Computed values

According to DFT-PBE, SiGe [R-3m] (remark: without LO-TO splitting) has a maximum zone-center phonon frequency (no LO-TO splitting) of 469 cm-1. Experiment gives Si0.5Ge0.5 (diamond-type random alloy, Fd-3m) a highest zone-centre phonon of 490 cm⁻¹ (film, 300 K, Raman scattering).

At the revTPSS level, Sn4S5Se3 [Pm] (Pm order with 54% unlike pairs) (remark: doubtful: it includes the strain energy of another functional's geometry) shows a relative energy taking the Pm atomic ordering with 50% unlike-species pairs as zero of 0.712 meV/atom.

At the DFT-PBEsol level, half-Heusler NbCoSb [F-43m] (biaxial ε_∥ = +1.6%, (001) plane) shows an average Fermi velocity of 2.021 10⁵ m/s, a strain energy of 8.086 meV/atom and a half-trace of the in-plane stress tensor (compression negative) of 4.729 GPa.

At the DFT-PBE level, Fe3Ga [Fm-3m] (constrained to the Fe3Si lattice) shows an average DOS within approximately ±0.2 eV of the Fermi level of 0.781 states/eV per atom, an average Fermi velocity of 2.598 10⁵ m/s, a spin polarization near the Fermi level of -34.23 % and a maximum local spin moment of 2.322 μB. Experiment gives unstrained Fe3Ga (Fm-3m) an ordered moment of 1.5 μB (for Fe, 298 K, site A).

At the RPBE+D3 level, CsCl [F-43m] shows a computed lowest direct bandgap of 4.689 eV. As measured, CsCl (Pm-3m) has a band gap of 8.3 eV.

According to DFT-PBEsol, NiAuSn8 [C222] (remark: doubtful: it includes the strain energy of another functional's geometry) has a formation energy from the elements of -0.14 eV/atom.

According to SevenNet-0 (machine-learned potential), Ga [Cmce] (biaxial ε_∥ = +0.5%, (100) plane) (remark: doubtful: it relaxed to a cell whose proportions differ from the given one's by over 8%; without LO-TO splitting) has a maximum zone-center phonon frequency (no LO-TO splitting) of 182 cm-1. In the lab, unstrained Ga (Cmce) shows a highest zone-centre phonon of 246 cm⁻¹ (Raman scattering).

According to TPSS, ScGaN2 [C2/m] (on the lattice of ScInN2) has a computed lowest direct bandgap of 0.935 eV.

According to DFT-PBE, CdGeS2 [I4/mcm] (+2.4% biaxial strain in the (001) plane) has a density of states at the Fermi energy of 0.364 states/eV per atom.

According to DFT-PBEsol, TlLuS2 [R-3m] (+2% strain along the [0001] axis, no transverse cell relaxation) has a computed lowest direct bandgap of 2.386 eV.

At the DFT-PBE level, cubic CaTiO3 [Pm-3m] shows an average volume per atom of 11.7 Å³/atom. In experiments on CaTiO3 (Pnma), the volume is 11.17 Å³/atom (diffraction).

At the SevenNet-0+D3(BJ) (machine-learned potential) level, a free-standing 2D crystal of WS2 (+2% in-plane biaxial strain) shows a lowest zone-center optical phonon frequency (negative if imaginary) of 208.6 cm-1.

According to DFT-PBE, Sn4Ge2SeTe5 [P3m1] (-3% biaxial strain in the (0001) plane) has an average volume per atom of 29.7 Å³/atom.

According to DFT (r2SCAN), Nb4TiCN4 [R3m] (at a pressure of 5 GPa) has a unit-cell edge length a of 3.081 angstrom, a c-axis length of 38.15 angstrom, a ρ_calc of 7.746 g cm⁻³, a ⟨d_NN⟩ of 2.163 angstrom, a minimum first-shell coordination distance d_min of Nb of 2.158 angstrom and a longest Nb bond length in the first coordination shell of 2.247 angstrom.

At the DFT-PBE level, Sc5PtSb3 [P63/mcm] shows an average volume per atom of 21.8 Å³/atom.

At the DFT (r2SCAN) level, CdSnSb2 [P3m1] shows an average volume per atom of 35.3 Å³/atom.

According to DFT-PBEsol, SnCdTe2 [P4/mmm] has a unit-cell edge length a of 4.337 angstrom, a c-axis length of 6.143 angstrom, a ρ_calc of 6.988 g cm⁻³ and a ⟨d_NN⟩ of 3.067 angstrom.

At the optB88-vdW level, Ru3NiGeSi3 [Pm] (constrained to the Pt3NiGeSi3 lattice) shows a computed band gap of 0.00 eV.

At the DFT-PBE level, DyFe6Al6 [Immm] shows a formation energy from the elements of -0.39 eV/atom.

According to PET-OMat-S (machine-learned potential), Li2Pt7Pd7 [C2] (remark: without LO-TO splitting) has a maximum zone-center phonon frequency (no LO-TO splitting) of 340 cm-1.

According to SevenNet-l3i5 (machine-learned potential), CdZnSSe [Pmm2] (biaxial ε_∥ = +1%, (010) plane) has a strain energy of 1.345 meV/atom and a half-trace of the in-plane stress tensor (compression negative) of 0.866 GPa.

At the DFT (r2SCAN) level, NbRhCoAg [Pmmm] (+3% equibiaxial strain in (001), other strain components zero) shows an average DOS within approximately ±0.2 eV of the Fermi level of 0.278 states/eV per atom, an average Fermi velocity of 3.715 10⁵ m/s, a strain energy of 36.10 meV/atom and a half-trace of the in-plane stress tensor (compression negative) of 12.75 GPa.

According to DFT-PBE, Sn2SiC [Pmm2] has an average volume per atom of 21.3 Å³/atom.

At the DFT-PBE level, La11Mn4In5Ga4 [Cmmm] shows a maximum local spin moment of 3.170 μB.

According to DFT (LDA), In2PI [P-6m2] (remark: doubtful) has an electron effective mass of 1.55 mₑ.

At the DFT-PBEsol level, ScTaO4 [P-4m2] (remark: doubtful) shows an electron effective mass of 0.64 mₑ.

At the PBE0 level, KCuTiN2 [P-4m2] (biaxial ε_∥ = -0.5%, (001) plane) shows a computed band gap of 2.80 eV.

At the DFT-PBEsol level, RbAgO [I4/mmm] (biaxial ε_∥ = -1.5%, (100) plane) shows a strain energy of 1.950 meV/atom and a half-trace of the in-plane stress tensor (compression negative) of -0.822 GPa.

At the PBE0@PBE level, a sheet of W2S3Se (remark: doubtful) shows an electron affinity χ of 3.41 eV.

According to PBE+D3(BJ), InGa3Se3S [P3m1] (at 1 GPa) (remark: without LO-TO splitting) has a maximum zone-center phonon frequency (no LO-TO splitting) of 319 cm-1.

At the BLYP level, TiAl3 [Imm2] shows an average volume per atom of 17.0 Å³/atom.

According to DFT (LDA), NiCo5Pd2 [P3m1] (biaxial ε_∥ = +1.5%, (0001) plane) has an average DOS within approximately ±0.2 eV of the Fermi level of 1.037 states/eV per atom, a spin polarization near the Fermi level of -51.59 %, a maximum local spin moment of 1.694 μB, a strain energy of 7.282 meV/atom and a half-trace of the in-plane stress tensor (compression negative) of 6.731 GPa.